Computed values

| compound | symmetry | system | functional | remark | result | expt. |
|---|---|---|---|---|---|---|
| La3Pt3Sb4 | I-43d | - | PET-MAD-S 1.6 (machine-learned potential) | - | volume 25.2 Å³/atom | - |
| ThTe3 | - | two-dimensional (2D) nanosheet | HSE06 hybrid DFT | - | calculated smallest direct gap 1.615 eV | - |
| SrPbRu2O6 | #123 | - | DFT-LDA | - | spin polarisation near the Fermi level 5.02 %; largest spin moment on one atom 0.405 μB | - |
| Pt2AgZn | Pmmm | -2% biaxial strain in the (100) plane | PET-MAD-S 1.6 (machine-learned potential) | - | volume 15.1 Å³/atom | - |
| TlInP2 | #160 | - | DFT-LDA | - | volume 26.0 Å³/atom | - |
| Cu6AlGe | #25 | - | SevenNet-l3i5 (machine-learned potential) | - | shear modulus (Hill average) 31.52 GPa; Young's modulus (Hill average) 87.77 GPa | - |
| ZrGe3Si2N8 | #5 | (001)-plane biaxial strain: +3% | DFT (PBEsol) | - | calculated smallest direct gap 1.747 eV | - |
| LiCuH2 | #166 | R-3m starting geometry | MACE-MPA-0 (machine-learned potential) | - | energy relative to the P4/mmm structure 1.78 meV/atom | - |
| tetradymite-type Sb2SeTe2 | - | +2.25% equibiaxial strain in (0001), other strain components zero | MACE-MPA-0+D3(BJ) (machine-learned potential) | - | lowest optical phonon at the zone centre (negative if imaginary) 50.29 cm⁻¹ | - |
| Bi3Pb | #8 | - | DFT (PBE) | - | mean distance from the Pb site to its 3 nearest neighbours 3.162 Å | - |
| TiTaC2 | #123 | - | DFT (PBEsol) | - | formation energy -0.86 eV/atom | - |
| Al3PAs2 | I-4m2 | -2.25% uniaxial strain along [100] | DFT (PBE) | - | volume 22.3 Å³/atom | - |
| Mn2PI | #156 | - | revTPSS | - | net magnetic moment 0.00 μB/atom | - |
| PtNi3HfSi | #156 | - | DFT (PBEsol) | - | density of states within about 0.4 eV of the Fermi level 0.663 states/eV per atom | - |
| ZrO2 | #60 | - | revPBE | - | calculated band gap 3.89 eV | ZrO2 (P21/c): band gap 5.5 eV |
| TiGe2O6 | C222 | - | PW91 | doubtful | mean electron effective mass 1.28 m_e | - |
| ordered In0.5Ga0.5P | #115 | fixed InGaAs2 cell | DFT (PBEsol) | - | shear modulus (Hill average) 36.32 GPa; Young's modulus (Hill average) 84.45 GPa; elastic constant C11 94.08 GPa; elastic constant C12 6.04 GPa; elastic constant C13 23.88 GPa | - |
| Hf2ZrTiSe8 | P-3m1 | +2.4% biaxial strain in the (0001) plane | r2SCAN+D3(BJ) | - | calculated smallest direct gap 0.285 eV | - |
| wurtzite CdO | - | (11-20)-plane biaxial strain: +2% | PET-OMat-S (machine-learned potential) | - | volume 17.3 Å³/atom | unstrained CdO (Fm-3m): volume 12.94 Å³/atom (diffraction) |
| MoPAs | #36 | +3.6% strain along the [100] axis, no transverse cell relaxation | DFT (PBE) | - | density of states within about 0.2 eV of the Fermi level 0.217 states/eV per atom; energy relative to the unstrained cell 16.10 meV/atom; uniaxial stress, positive in tension 8.774 GPa | - |
| CsKAgLaCl6 | #216 | - | optB88-vdW | doubtful: it includes the strain energy of another functional's geometry | formation energy -2.17 eV/atom | - |
| Rh3Si2Se2 | #166 | - | r2SCAN meta-GGA | without LO-TO splitting | highest zone-center phonon frequency 326 cm-1 | - |
| ordered NbAs0.5P0.5 | #44 | (001)-plane biaxial strain: +1% | DFT (PBE) | - | volume 17.0 Å³/atom | - |
| CaOsO2Se | #123 | - | DFT (PBE) | - | formation energy -1.11 eV/atom | - |
| ordered In0.5Ga0.5Te | - | two-dimensional (2D) nanosheet | DFT (PBE) | doubtful | electron affinity 4.10 eV | - |
| Al3P2N | Cmc21 | - | DFT (PBEsol) | - | static dielectric constant 11.8 | - |
| Nb2TiVO8 | #12 | shear strain of +4.5% between the [010] and [001] directions | DFT (PBEsol) | - | net magnetic moment 0.20 μB/atom | - |
| InP | P63/mmc | - | r2SCAN meta-GGA | - | formation energy -0.04 eV/atom | InP (sphalerite, F-43m): formation enthalpy -22 kcal/mol (298 K) |
| Al3PAsSb | P3m1 | - | DFT-LDA | without LO-TO splitting | highest zone-center phonon frequency 423 cm-1 | - |
| InGaAlP3 | #44 | (001)-plane biaxial strain: -1.5% | DFT (PBE) | - | volume 22.2 Å³/atom | - |
| Y6ScAlN8 | #12 | [001] axis strained uniaxially by -2% | DFT (PBEsol) | - | energy relative to the unstrained cell 4.598 meV/atom; uniaxial stress, positive in tension -5.547 GPa | - |
| IrMoO5 | #38 | - | r2SCAN meta-GGA | - | lattice constant a 3.762 Å; lattice constant b 3.924 Å; lattice constant c 12.39 Å; density 6.687 g/cm³; mean distance to the nearest neighbour 1.886 Å; shortest distance from O to its first shell of neighbours 1.771 Å | - |